DFT results

Q: What does SevenNet-l3i5 (machine-learned potential) give for monoclinic nickel diphosphide [C2/c]?
A: The ΔEf is -0.39 eV atom⁻¹.
As measured, NiP2 (C2/c) has a formation enthalpy of -129 kJ/mol (powder, thermochemical tables).

Task: estimate the DFT (PBE) result for a two-dimensional crystal of GeCrTe3.
Answer: net magnetic moment μ 0.60 Bohr magnetons per atom